Simulation summary

With GGA-PBE, we obtain for MnPtNi6 (P4/mmm) (at 20 GPa) a calculated VBM–CBM gap of 0.00 eV.
With PBE+U, we obtain for Co2InFeO5 (P63/mmc) a cell parameter a of 3.378 angstrom and a length of lattice vector c of 22.52 angstrom.
With GGA-PBEsol, we obtain for RuSi (P-6m2) a density of 8.203 g/cm^3, an average nearest-neighbor distance ⟨dNN⟩ of 2.457 angstrom, a cell parameter a of 2.895 angstrom, a length of lattice vector c of 3.602 angstrom and a mean bond length between the Si site and its 12 nearest neighbours of 2.676 angstrom. Experimentally, RuSi (cubic) has a density of 8.246 g/cm³.
Calculations on ordered Ga0.2Al0.8As (R3m) with GGA-PBEsol (remark: doubtful) yield a direction-averaged optical dielectric constant of 10.24 and a zero-frequency electronic refractive index (directional average) of 3.200.
Calculations on GaAlO3 (R3c) with PBE0 yield a calculated VBM–CBM gap of 6.51 eV. When GaAlO3 (alloy, R-3c) is measured, the band gap is 6.45 eV (film, XPS energy-loss onset).
With r²SCAN, we obtain for ScGaAl2N4 (P4/mmm) a density of 4.938 g/cm^3, an average nearest-neighbor distance ⟨dNN⟩ of 2.036 angstrom, a cell parameter a of 3.009 angstrom, a length of lattice vector c of 8.343 angstrom and a mean bond length between the Ga site and its 6 nearest neighbours of 2.087 angstrom.
Calculations on Cu3Al2 (C2/m) (+1.5% biaxial strain in the (001) plane) with GGA-PBEsol yield a distance from copper to the furthest atom in its first coordination sphere of 3.222 angstrom.
Calculations on ordered Sn0.25Ge0.75O (Pm) with GGA-PBE yield an electron band mass of 0.58 mₑ.
With GGA-PBE, we obtain for In2GeSnO7 (Cm) an electron band mass of 0.23 mₑ.
With r²SCAN, we obtain for Ce3HfO8 (P4/mmm) a density of 7.948 g/cm^3, an average nearest-neighbor distance ⟨dNN⟩ of 2.295 angstrom, a cell parameter a of 3.763 angstrom, a length of lattice vector c of 10.72 angstrom and a mean bond length between the Hf site and its 8 nearest neighbours of 2.245 angstrom.
With MACE-MPA-0 (machine-learned potential), we obtain for LaAlPAs (P3m1) a minimum optical phonon frequency ω_min at the Γ point (imaginary modes negative) of 33.01 cm⁻¹.
With GGA-PBE, we obtain for Pb4SnTe5 (I4/mmm) a direction-averaged hole mass mh (harmonic mean) of 0.142 mₑ.
Calculations on ScGe2SbTe5 (P3m1) (biaxial ε∥ = +3%, (0001) plane) with GLLB-SC yield a calculated VBM–CBM gap of 0.60 eV.
Calculations on an ultrathin sheet of PtO2 with r2SCAN+rVV10 yield a calculated VBM–CBM gap of 2.03 eV.
With HSE, we obtain for CsI (Fm-3m) (biaxial ε∥ = +1.5%, (001) plane) a calculated VBM–CBM gap of 4.94 eV. Experimentally, unstrained CsI (Pm-3m) has a band gap of 6.2 eV.
With rigid-ion Morse (force field), we obtain for Ba2SrTi3O9 (Amm2) (biaxial ε∥ = +2.4%, (001) plane) (remark: doubtful) a volume per atom of 13.0 Å3/atom.